Computed values

Within DFT (PBEsol), orthorhombic ordered Ge0.25Si0.75O2 (Immm) is found to have a conduction-band effective mass of 0.41 m_0.
orthorhombic ordered Ge0.25Si0.75C (Pmm2) (at 4 GPa) was studied in rev-vdW-DF2, where its cell volume per atom equals 11 Å3/atom.
Within DFT (PBEsol), monoclinic ordered In0.5Al0.5Sb (Cm) (-0.75% biaxial strain in the (010) plane) is found to have a theoretical energy gap of 0.5 eV.
Within WC, rock-salt TaC (Fm-3m) is found to have a DOS at EF of 0.323 states/eV per atom and a mean carrier speed at the Fermi energy of 9.473 10⁵ m/s.
delta-MoN (P63mc) (-2% uniaxial strain along [0001]) was studied in r2SCAN+D3(BJ)-ATM, where its cell volume per atom equals 10 Å3/atom. Experimentally, unstrained MoN (P63mc) has a volume of 10.01 Å³/atom (diffraction).
rhombohedral WTi2V2C5 (R3m) (+1.6% biaxial strain in the (0001) plane) was studied in GFN1-xTB (tight binding), where its strain energy equals 7.437 meV atom⁻¹ and its average in-plane normal stress (+ tensile, − compressive) equals 7.599 GPa.
Nd2Hf2O7 (Fd-3m) was studied in r2SCAN+D3(BJ), where its cell volume per atom equals 14 Å3/atom.
Within MACE-MPA-0 (machine-learned potential), FePt4Co3 (P-4m2) (+0.75% biaxial strain in the (001) plane) is found to have a cell volume per atom of 14 Å3/atom.
monoclinic Ga5AlN6 (Cm) was studied in DFT-LDA, where its hole effective mass (harmonic mean over directions) equals 0.451 m_0.
Within DFT (PBEsol), orthorhombic CsCu2Br3 (Cmcm) (-1% uniaxial strain along [010]) is found to have a conduction-band effective mass of 0.31 m_0.
hexagonal PbCdS2 (P-6m2) was studied in PBE+D3(BJ), where its cell volume per atom equals 31 Å3/atom.
monoclinic Y2GeSiO7 (Cm) (-1.5% uniaxial strain along [001]) was studied in vdW-DF-cx, where its conduction-band effective mass equals 0.48 m_0.